{"compound": "Sb1 Se2", "space_group": "C2/m", "system": "starting from the C2 structure", "method": "LDA", "calculated direct gap Eg,dir [eV]": 0.671}
{"compound": "Ag2MgSnSTe3", "space_group": "Cc", "method": "LDA", "remark": "doubtful: the gap is so narrow that the bands may be crossed or inverted", "calculated direct gap Eg,dir [eV]": 0.110}
{"compound": "Cd3HgS3Te", "space_group": "P3m1", "system": "at 4 GPa", "method": "TPSSh", "calculated direct gap Eg,dir [eV]": 0.185}
{"compound": "Bi1 F1 S1", "space_group": "Pnma", "method": "DD-RSH-CAM", "calculated direct gap Eg,dir [eV]": 2.876}
{"compound": "F2 H1 Li1", "space_group": "R-3m", "system": "+4.5% (11-20) biaxial strain, out-of-plane dimension fixed", "method": "HSEsol", "calculated direct gap Eg,dir [eV]": 10.09}
{"compound": "PbH4", "space_group": "C2/c", "system": "at 2 GPa", "method": "DD-r2SCANH", "calculated direct gap Eg,dir [eV]": 5.945}
{"compound": "C10H10F6IN2P", "space_group": "C2/m", "method": "DD-PBE0", "calculated direct gap Eg,dir [eV]": 6.627}
{"compound": "double perovskite BYNO", "method": "AM05", "calculated direct gap Eg,dir [eV]": 2.914, "observed": "band gap = 3.8 eV (powder, diffuse reflectance)"}
{"compound": "F2 O9 Pb2 Ti4", "space_group": "C2/m", "system": "+2% (010) biaxial strain, out-of-plane dimension fixed", "method": "PBEsol", "calculated direct gap Eg,dir [eV]": 2.551}
{"compound": "C20H14N4", "space_group": "P-1", "system": "at a pressure of 1.5 GPa", "method": "CAM-B3LYP", "calculated direct gap Eg,dir [eV]": 5.395}
{"compound": "lead-tin yellow type I", "space_group": "I4/mmm", "system": "at a pressure of 12 GPa", "method": "M06-HF", "calculated direct gap Eg,dir [eV]": 9.280}
{"compound": "AgAlGeS4", "space_group": "I-4", "system": "-1% uniaxial strain along [001]", "method": "SCAN0", "calculated direct gap Eg,dir [eV]": 4.336, "median energy of optical excitations [eV]": 7.885}
{"compound": "KGaBr6", "space_group": "P1", "method": "HSEsol", "calculated direct gap Eg,dir [eV]": 3.401}
{"compound": "tantalum pentoxide", "space_group": "C2/m", "method": "HSE06", "calculated direct gap Eg,dir [eV]": 4.891, "hole eff. mass (directional harmonic avg.) [m_e]": 1.246, "observed": "Ta2O5 (Amm2): band gap = 4.0 eV (powder, diffuse reflectance)"}
{"compound": "C1 Cl2 Lu2", "space_group": "R-3m", "system": "at a pressure of 3 GPa", "method": "B1WC", "calculated direct gap Eg,dir [eV]": 1.914}
{"compound": "vacancy-ordered double perovskite cesium platinum iodide", "system": "(111) in-plane biaxial strain of +0.75%", "method": "LDA", "calculated direct gap Eg,dir [eV]": 0.475, "observed": "unstrained Cs2PtI6 (Fm-3m): optical gap = 1.3 eV (powder, UV-vis-NIR with integrating sphere)"}
{"compound": "Al1 O6 Pb2 Ta1", "space_group": "P4/mmm", "method": "evGW@r2SCAN", "calculated direct gap Eg,dir [eV]": 3.239, "median energy of optical excitations [eV]": 8.155}
{"compound": "Cs3AsS4", "space_group": "I-43m", "method": "HSE06", "calculated direct gap Eg,dir [eV]": 3.488, "hole eff. mass (directional harmonic avg.) [m_e]": 2.614}
{"compound": "C7H8N4S", "space_group": "P2_1", "method": "r2SCAN+D3(BJ)", "remark": "doubtful: the cell isn't fully relaxed", "calculated direct gap Eg,dir [eV]": 2.946}
{"compound": "C11H8BrN3O", "space_group": "P-1", "system": "at a pressure of 4 GPa", "method": "RS-DDH", "calculated direct gap Eg,dir [eV]": 3.926}
{"compound": "Ba1 Ge1 K2 S1 Se3", "space_group": "P1", "system": "cell parameters taken from BaAg2GeSSe3", "method": "r2SCANh", "calculated direct gap Eg,dir [eV]": 2.489}
{"compound": "Ag4CuCl5", "space_group": "R3m", "system": "+2.4% biaxial strain in the (0001) plane", "method": "GFN1-xTB (tight binding)", "calculated direct gap Eg,dir [eV]": 1.928}
{"compound": "NaNbS2", "space_group": "P-6m2", "system": "-3% biaxial strain in the (0001) plane", "method": "HSE06", "calculated direct gap Eg,dir [eV]": 2.151, "hole eff. mass (directional harmonic avg.) [m_e]": 0.520, "E(ε) − E(0) [meV per atom]": 22.83, "⟨σ∥⟩ (tension positive) [GPa]": -7.173}
{"compound": "LN-type zinc metastannate", "system": "(11-20) in-plane biaxial strain of -0.75%", "method": "HSE06", "calculated direct gap Eg,dir [eV]": 3.204, "E(ε) − E(0) [meV per atom]": 1.407, "⟨σ∥⟩ (tension positive) [GPa]": -2.430, "observed": "unstrained ZnSnO3 (R3c): band gap = 3.4 eV"}